Simulation summary

With DFT (PBE), we obtain for ordered Sc0.5In0.5N (space group R-3m) (+3% uniaxial strain along [1-100]) an electron band mass of 0.21 m_e.
As measured, unstrained LaS (Fm-3m) has a band gap of 0 eV (a metal, no gap). Calculations on rock-salt LaS (+2% biaxial strain in the (001) plane) with PBE+D3(BJ) yield a calculated energy gap of 0.00 eV.